First-principles data

Within PBE+D3(BJ), a sheet of 1T-HfSe2 (P-3m1) (1 layer) is found to have a cleaving energy of 0.43 J/m². A neutral cobalt-site vacancy (V$_{Co}$) in NbCo$_{2}$ (Fd$\bar{3}$m) (24-atom cell, Co-rich growth conditions) was studied in SevenNet-0 (machine-learned potential), where its E$_{form}$ equals 1.27 eV. A neutral oxygen-site vacancy (V$_{O}$) (next to 3 Rh and 1 Zn) in MgZnRh$_{4}$O$_{8}$ (F$\bar{4}$3m) (28-atom supercell) was studied in HSE06@PBE, where its calculated largest spacing between adjacent energy levels near the Fermi level equals 2.305 eV and its calculated energy separation between the highest filled and lowest empty states equals 2.305 eV. The (111) surface of L12 LaPd3 (Pm-3m) (9.6 Å film) was studied in DFT-PBEsol, where its mean nearest-neighbour (NN) spacing equals 2.853 angstrom, its height difference between the highest and lowest nuclei in the film equals 7.550 angstrom and its shortest interatomic contact equals 2.829 angstrom. bismuth niobate (BiNbO$_{4}$) (P2/c) was studied in MACE-MPA-0+D3(BJ) (machine-learned potential), where its VRH shear modulus G equals 53.60 GPa, its Hill-averaged Young's modulus equals 143.1 GPa, its Poisson's ratio (Voigt–Reuss–Hill average) equals 0.335, its polycrystalline longitudinal elastic wave velocity v$_{l}$ equals 5.326 km/s, its polycrystalline transverse sound velocity equals 2.655 km/s and its θ$_{D}$^el equals 374.2 K. Within DFT-PBE, ordered LaMg$_{0.25}$Zn$_{0.75}$ (Im$\bar{3}$m) is found to have an enthalpy of formation of -0.24 eV/atom. TiPtSi (F$\bar{4}$3m) was studied in TASK, where its electron band mass equals 0.55 m0. NaMo$_{3}$Se$_{3}$(0001) (P6$_{3}$/m) (11.3 Å thin film) was studied in DFT-PBEsol, where its vacuum work function equals 4.60 eV. ordered TiSe$_{0.5}$S$_{0.5}$ (Imm2) was studied in PET-MAD-S 1.6 (machine-learned potential), where its enthalpy of formation equals -1.47 eV/atom. Within DFT (LDA), a sheet of ordered MoS$_{1.5}$Se$_{0.5}$ (C2/m) (layer number N = 1) (remark: doubtful) is found to have an ionization potential of 6.07 eV. Within PET-OMat-S (machine-learned potential), Pb$_{3}$CdSn$_{2}$Te$_{4}$Se$_{2}$ (Cmmm) is found to have an ω$_{max}$(Γ) of the simulation cell of 107.8 cm^-1. Neutral antisite sulfur on the selenium sublattice (S$_{Se}$) (next to 3 W) in W$_{3}$MoS$_{6}$Se$_{2}$ (Cm) (36-atom simulation cell, with respect to the elemental phases) was studied in PET-OMAD-S+D3(BJ) (machine-learned potential), where its E$_{form}$ equals -0.68 eV. wurtzite gallium phosphide was studied in PBE+D3, where its calculated largest spacing between adjacent energy levels near the Fermi level equals 1.326 eV and its calculated energy separation between the highest filled and lowest empty states equals 1.326 eV. In the lab, GaP (P63mc) shows a band gap of 2.19 eV (nanostructure, film, 10 K, photoluminescence excitation). Within r²SCAN+D3(BJ), a sheet of BeSiCTe (R3m) (4L) (remark: doubtful) is found to have a vacuum work function of 4.94 eV. Within DFT-PBEsol, beta-silicon nitride(0001) (5.8 Å thin film) is found to have an E$_{surf}$ of 2.77 J/m². In the lab, Si3N4 (phase not stated) shows a mean surface energy of 1.8 J/m² (powder, clean, not oxidised). Within DFT-PBEsol, InAl$_{2}$P$_{3}$(11$\bar{2}$0) (P3m1) (5.9 Å thin film) is found to have an E$_{surf}$ of 0.90 J/m². A sheet of In$_{3}$GaTe$_{2}$Se$_{2}$ (Cm) (layer number N = 1) was studied in DFT (LDA) (remark: doubtful), where its conduction band minimum below the vacuum level equals 4.46 eV. Te$_{5}$Se(100) (C2) (17.5 Å thin film) was studied in DFT (LDA), where its conduction band minimum below the vacuum level equals 4.78 eV. Neutral antisite cadmium on the zinc sublattice (Cd$_{Zn}$) in Cd$_{2}$ZnS$_{3}$ (Imm2) (30-atom simulation cell, with respect to the elemental phases) was studied in PET-OMat-S (machine-learned potential), where its E$_{form}$ equals 0.35 eV. TiAl$_{3}$O$_{6}$ (R3) was studied in DFT-PBE (remark: doubtful), where its DOS within ~0.4 eV of E$_{F}$ equals 0.326 states/eV per atom and its DOS spin polarization near E$_{F}$ equals 98.64 %. Within revTPSS, Mn$_{3}$Fe$_{3}$Sb$_{2}$P (P$\bar{6}$) (remark: doubtful: it includes the strain energy of another functional's geometry) is found to have an excess enthalpy over a mechanical mixture of P$\bar{6}$2m MnFeP and P$\bar{6}$2m MnFeSb of 8.893 meV per atom. Within PET-OMAD-S+D3(BJ) (machine-learned potential), ordered Hf$_{0.8}$Ti$_{0.2}$S$_{2}$ (C2/m) is found to have a VRH shear modulus G of 34.14 GPa, a Hill-averaged Young's modulus of 83.31 GPa and a Poisson's ratio (Voigt–Reuss–Hill average) of 0.220. Cd substituting for Cu in AgCuS (Pnma) (1 in 8) was studied in DFT-PBE, where its calculated energy separation between the highest filled and lowest empty states equals 0.000 eV. Neutral antisite indium on the nitrogen sublattice (In$_{N}$) (site 1 of 6) in InGa$_{3}$Al$_{2}$N$_{6}$ (P3m1) (36-atom simulation cell, with respect to the elemental phases) was studied in SevenNet-0 (machine-learned potential), where its E$_{form}$ equals 5.56 eV.